Computed values

Calculations on Zn<sub>8</sub>Ta<sub>7</sub>O<sub>24</sub>(NSO<sub>3</sub>) (Pm) with r²SCANh yield a calculated bandgap of 4.51 eV. With DFT (r2SCAN), we obtain for CaCu5-type ThCo<sub>5</sub> (treated as non-magnetic) a formation energy per atom of 0.20 eV per atom. In experiments on ThCo5 (P6/mmm), the formation enthalpy is -102 kJ/mol (give or take 0.024, by direct synthesis calorimetry). Calculations on MgTlAs (R-3m) with rev-vdW-DF2 yield a net spin moment of 0.00 μB per atom. Calculations on MgB<sub>2</sub>C<sub>2</sub> (R-3c) with hybrid DFT (HSE06) yield a calculated bandgap of 1.27 eV. With DFT (r2SCAN), we obtain for the (1 1 1) facet of CaAu<sub>8</sub>Al<sub>4</sub> (I4/mmm) a γ<sub>surf</sub> of 0.97 J m-2. Calculations on Ti<sub>5</sub>O<sub>6</sub> (Cm) with r²SCAN+U yield a mean atomic volume of 10.7 Å³ per atom. Calculations on GaAlGe<sub>5</sub>O<sub>13</sub> (P-1) with G0W0@r²SCAN, before the exciton yield a calculated QP gap E<sub>g</sub> (G₀W₀, no e–h interaction) of 5.01 eV. With DFT-LDA, we obtain for Nb<sub>3</sub>WCrSiB<sub>2</sub> (Fmm2) a G-modulus of 171 GPa and a modulus of elasticity of 425 GPa. Calculations on Na<sub>3</sub>Be<sub>2</sub>ZnP<sub>3</sub> (Cmcm) with DFT (r2SCAN) yield a mean atomic volume of 17.9 Å³ per atom. Calculations on KLiCu<sub>2</sub>Si<sub>4</sub>O<sub>12</sub> (C2/m) with r²SCAN+U yield a B<sub>0</sub> of 69 GPa. Calculations on Na<sub>11</sub>CuC<sub>12</sub>O<sub>12</sub>N<sub>12</sub> (C2) with derived from HSE06, and from the study of self-trapping (r²SCAN, with the carrier's self-interaction removed), with any spin-orbit correction yield a calculated bandgap with any SOC correction, minus the depth of the hole polaron level of 2.28 eV. Calculations on Nb<sub>3</sub>Mo<sub>3</sub>TlIn<sub>2</sub>B<sub>6</sub> (Immm) with r²SCAN+rVV10 yield a crystal density of 8.38 g cm⁻³, a signed distance to the hull of all other phases (positive above) of 36 meV/atom, a cohesive energy of the solid of 6.12 eV per atom and a density of states at the Fermi energy of 0.36 per eV per atom. With DFT (r2SCAN), we obtain for LiCa<sub>2</sub>Rh<sub>2</sub> (Immm) a mean atomic volume of 20.6 Å³ per atom. Calculations on the (-111) surface of CoNi7Si8 (P-1) (no spin) with DFT (r2SCAN) yield a γ<sub>surf</sub> of 1.89 J m-2. Calculations on In<sub>3</sub>AsSe<sub>3</sub> (R3m) with a search for surface states (r²SCAN+rVV10) (remark: a learned potential puts a cut that couldn't be used 0.09 J/m² lower) yield a calculated E<sub>g</sub>(surface) of 0.00 eV. Calculations on Li<sub>3</sub>Mg<sub>3</sub>SbAs<sub>2</sub> (Imm2) with r²SCAN+rVV10 yield a mean atomic volume of 20.9 Å³ per atom. With DFT (r2SCAN), we obtain for NiCuH (P4/nmm) a net spin moment of 0.00 μB per atom. Calculations on Li<sub>2</sub>ZnSiTe<sub>4</sub> (I-4) with hybrid DFT (HSE06) yield a net spin moment of 0.00 μB per atom. With DFT (r2SCAN), we obtain for KPt<sub>2</sub>Hg<sub>4</sub> (P4/mmm) a B<sub>0</sub> of 45 GPa. With DFT (r2SCAN), we obtain for ReRh (Pnma) a mean energy for a set of vacant lattice sites of 2.66 eV. Calculations on Li<sub>3</sub>SrCaPN<sub>4</sub> (P2<sub>1</sub>) with an estimate of Ce³⁺'s light (PBEsol ΔSCF and a learned potential's force constants, scaled to measurement) yield an estimated Ce³⁺ 5d→4f emission energy of 1.34 eV. Calculations on Y<sub>5</sub>MgAl<sub>3</sub> (P6<sub>3</sub>/mcm) with DFT (r2SCAN) yield a crystal density of 3.94 g cm⁻³, a signed distance to the hull of all other phases (positive above) of 29 meV/atom, a cohesive energy of the solid of 4.01 eV per atom and a density of states at the Fermi energy of 0.80 per eV per atom. Calculations on Pd3Te2 (R32) with DFT-LDA yield a mean atomic volume of 20.2 Å³ per atom. Calculations on Ca<sub>2</sub>LaYGa<sub>2</sub>O<sub>8</sub> (P2<sub>1</sub>/m) with DFT (r2SCAN) yield a crystal density of 4.63 g cm⁻³, a signed distance to the hull of all other phases (positive above) of 6 meV/atom and a cohesive energy of the solid of 5.97 eV per atom. With DD-r²SCANH with spin-orbit coupling, we obtain for gallium sesquisulfide (Imm2) an energy by which the lowest direct gap exceeds the band gap with the DD-r2SCANH functional of 0.01 eV. Calculations on Mg<sub>3</sub>Ni<sub>2</sub>Sn (Fd-3m) with RPBE yield a RPBE adsorption energy of H of -0.45 eV. With hybrid DFT (HSE06), we obtain for Tl23Hg(P2O7)6 (P1) a calculated electronic band gap E<sub>g</sub> with SOC included of 2.60 eV. With DFT (r2SCAN), we obtain for Cu<sub>2</sub>Si<sub>2</sub>As<sub>2</sub>SeS (Pm) a B<sub>0</sub> of 81 GPa. Calculations on Ga<sub>16</sub>RhSn<sub>6</sub>TaO<sub>40</sub> (P1) with r²SCANh yield a formation energy per atom of -1.96 eV per atom. Calculations on TiV<sub>2</sub>O<sub>6</sub> (P4<sub>2</sub>/mnm) with r²SCAN+U yield a G-modulus of 125 GPa and a modulus of elasticity of 322 GPa. Calculations on the (112) surface of LaZn2Ga4 (P-4m2) with DFT (PBEsol) yield a γ<sub>surf</sub> of 0.76 J m-2. With r²SCANh, we obtain for Ag<sub>15</sub>Al<sub>8</sub>B<sub>8</sub>Se<sub>32</sub>Br (P2) a calculated bandgap of 1.68 eV.